DFT results

compound & space group & theory & result & experiment \\
\hline
bismuth triazide (Bi(N$_3$)$_3$) & P$\bar{1}$, #2 & r2SCAN+rVV10 & average Bader charge of Bi 1.92 e; average Bader charge of N -0.21 e & - \\
La2Ni4In3 & Cmce & DFT-r2SCAN & electronic DOS at the Fermi energy 0.63 per eV per atom & - \\
AuMnTi$_2$ & P4/mmm, #123 & DFT-r2SCAN & volume per atom 16.2 Å^3/atom & - \\
CsRbHgF6 & P3m1 & DFT-r2SCAN & electron DOS effective mass 17 m_e; electron effective density of states (Nc) at 300 K 1.7e+21 per cm³; gap to the next-higher conduction band in the same spin channel 0.03 eV; hole effective mass 23 m_e; m$_{dh}$* 18 m_e; VB effective density of states at 300 K 1.9e+21 per cm³ & - \\
CoCrP$_2$ & P2$_1$/m, #11 & DFT-r2SCAN & bulk modulus 126 GPa & - \\
V5Fe4Ru & P4/mmm & DFT-r2SCAN & plasma energy 4.69 eV; root-mean-square Fermi velocity 3.27 ×10⁵ m/s; product of resistivity and mean free path 7.80 ×10⁻¹⁶ Ω m²; smallest intraband plasma frequency 3.93 eV; maximum Drude plasma frequency 5.03 eV; product of resistivity and electron mean free path along the most favourable axis 6.85 ×10⁻¹⁶ Ω m² & - \\
BeBiKF$_6$ & P2$_1$/m, #11 & DFT-r2SCAN & K 3p electron count per atom (filled states) 6.0; centroid of the occupied K 3p PDOS (E$_{VBM}$ = 0) -10.35 eV; Bi 6s electron count per atom (filled states) 1.9; centroid of the occupied Bi 6s PDOS (E$_{VBM}$ = 0) -6.75 eV; Bi 6p electron count per atom (filled states) 0.9; centroid of the occupied Bi 6p PDOS (E$_{VBM}$ = 0) -4.03 eV & - \\
gold diantimonide (AuSb$_2$) & Pnnm, #58 & r2SCAN+rVV10 & hyperbolic bandwidth 0.00 eV; avg. Im ε$_{inter}$ for λ from 800 to 2500 nm 28 & - \\
InNi$_4$Ca$_2$Si$_3$ & P$\bar{4}$m2, #115 & DFT-r2SCAN & interband ε$_2$ at 0.5 eV 75; interband ε$_2$ at 0.75 eV 52; interband ε$_2$ at 1 eV 28; interband ε$_2$ at 1.25 eV 23; interband ε$_2$ at 1.5 eV 16; interband ε$_2$ at 2 eV 11 & - \\
La3Mg2Ga9 & Immm & DFT-r2SCAN & lightness in the CIE L*a*b* color space 82; color coordinate a* 0.00; yellowness (b*) 0.00; chroma C* 1 & - \\
BaK$_3$Cs$_4$Cl$_8$ & R$\bar{3}$m, #166 & r2SCAN+rVV10 & Cs 5p electron count per atom (filled states) 5.9; band center ε_5p − E$_F$ of occupied Cs states -11.70 eV; K 3p electron count per atom (filled states) 5.9; band center ε_3p − E$_F$ of occupied K states -16.64 eV; Ba 5p electron count per atom (filled states) 5.7; band center ε_5p − E$_F$ of occupied Ba states -15.91 eV & - \\
Mn$_{12}$Rb$_7$Sb$_{12}$ & C2/m, #12 & r2SCAN+rVV10 & ΔH$_f$ -0.43 eV/atom & - \\
Bi$_3$Y$_8$AsTe$_4$ & R$\bar{3}$m, #166 & r2SCAN+rVV10 & volume per atom 29.2 Å^3/atom & - \\
LuCu3S3 & R-3 & r2SCAN shifted to the HSE06 gap & refractive index n (λ → ∞) 2.80; electronic dielectric constant 7.86; refractive index at 589 nm 3.07; double refraction at long wavelengths 0.110; refractive-index anisotropy at 589 nm 0.172; threshold energy for direct absorption of 1 per micrometer 2.68 eV & - \\
Al$_9$Ir$_3$Ba$_2$ & Cmcm, #63 & DFT-r2SCAN & reflectance at a wavelength of 450 nm 48 %; reflectance at a wavelength of 550 nm 46 %; reflectance at a wavelength of 633 nm 47 %; reflectance at a wavelength of 650 nm 46 % & - \\
Pb$_2$CuO$_2$H$_2$Br$_3$ & I4$_1$/acd, #142 & r2SCAN+rVV10 & volume per atom 19.7 Å^3/atom & volume 19.89 Å³/atom (298 K, diffraction) \\
BiFrTe$_2$ & R$\bar{3}$m, #166 & r2SCAN shifted to the HSE06 gap + SOC & calculated absorption onset relative to the band gap 0.20 eV; threshold energy for direct absorption of 10 per micrometer 1.27 eV; α at 589 nm (direct transitions only) 29 per μm; ideal solar conversion efficiency of a 0.5 micron thick PV cell without phonon-assisted absorption 23.4 % & - \\
BaCeCrN4 & P21/m & DFT-r2SCAN & electron effective mass along b 7.7 m_e; effective electron mass at 19° to the [10$\bar{1}$] direction 9.7 m_e & - \\
YbCaK$_2$Sb$_2$ & P$\bar{4}$m2, #115 & r2SCAN+rVV10 & electron DOS effective mass 1.1 m_e; electron effective density of states (Nc) at 300 K 2.8e+19 per cm³; energy offset of the second conduction band from the first 0.00 eV; energy offset between the first and second valence bands 0.00 eV & - \\
Co$_3$FeTi$_4$ & P4/mmm, #123 & DFT-r2SCAN & unscreened intraband plasma energy 4.43 eV; energy of the lowest plasmon mode 8.85 eV; solar energy absorption of an opaque layer 47 %; visible light transmission (VLT) through a 10 nm film 18 %; hyperbolic bandwidth 0.00 eV; avg. Im ε$_{inter}$ for λ from 800 to 2500 nm 14 & - \\
Sn$_3$InAu$_3$ & R$\bar{3}$, #148 & DFT-r2SCAN & worst-axis resistivity scaling figure of merit ρ$_0$ × λ 17.5 ×10⁻¹⁶ Ω m² & - \\
Cu$_2$PdTi & Pmmn, #59 & DFT-r2SCAN & Pd quadrupolar coupling constant C$_Q$ (absolute value) 155 MHz; frequency of the uppermost Pd NQR line 42.4 MHz; copper electric field gradient (V$_{zz}$) 1.19 ×10²¹ V/m²; quadrupole asymmetry parameter for copper 0.14; Cu quadrupolar coupling constant C$_Q$ (absolute value) 6.32 MHz; frequency of the uppermost Cu NQR line 3.17 MHz & - \\
CuAgY$_2$O$_4$ & P$\bar{6}$m2, #187 & DFT-r2SCAN & O 2p electron count per atom (filled states) 5.0; centroid of the occupied O 2p PDOS (E$_{VBM}$ = 0) -3.46 eV & - \\
CrYSi$_2$ & Cmcm, #63 & DFT-r2SCAN & plasma energy 2.37 eV; root-mean-square Fermi velocity 3.68 ×10⁵ m/s; product of resistivity and mean free path 36.0 ×10⁻¹⁶ Ω m²; smallest intraband plasma frequency 1.53 eV; maximum Drude plasma frequency 2.98 eV; product of resistivity and electron mean free path along the most favourable axis 25.2 ×10⁻¹⁶ Ω m² & - \\